DFT (PBEsol) gives ordered Hg0.5Zn0.5Se (space group P3m1) (+2.4% uniaxial strain along [1-100]) an average strain perpendicular to the loading direction of -0.828 %. DFT (PBEsol) predicts that K2NaGaAs2 (space group Ibam) (remark: without LO-TO splitting) has a highest optical phonon frequency at Γ of 225 cm-1. DFT (PBE) gives Mn2ReCSn (space group P4/mmm) a magnetization M of 0.52 Bohr magnetons per atom. In experiments on Sr2NiWO6 (I4/m), the volume is 12.22 Å³/atom (diffraction). DFT (LDA) predicts that Sr2NiWO6 (space group I4/m) has a V/N of 11.7 Å3/atom. DFT (PBEsol) predicts that RuNiAl2 (space group P4/mmm) (+1.6% biaxial strain in the (001) plane) has a lowest ω_opt(Γ) (< 0 if imaginary) of 161.2 cm-1. PBE+U predicts that Li5V8O16 (space group P-1) has a V/N of 10.5 Å3/atom. DFT (LDA) gives a sheet of Al6Se5S (+2% biaxial strain in its plane) an ionization potential of 5.90 eV. mBJ predicts that Mg3Y2Sb4 (space group P-43m) has a harmonic mean of the directional hole effective masses of 0.460 mₑ. DFT (PBEsol) predicts that RuAgCu (space group P3m1) has an enthalpy of formation of 0.34 eV atom⁻¹. DFT (PBEsol) gives AgRu3 (space group Pm-3m) (remark: without LO-TO splitting) a highest optical phonon frequency at Γ of 225 cm-1. EAM (force field) gives NiCu2Al (space group F-43m) (remark: without LO-TO splitting) a highest optical phonon frequency at Γ of 278 cm-1. optB86b-vdW+U predicts that TiGe3O8 (space group C2/m) has a calculated E_g (direct) of 2.163 eV.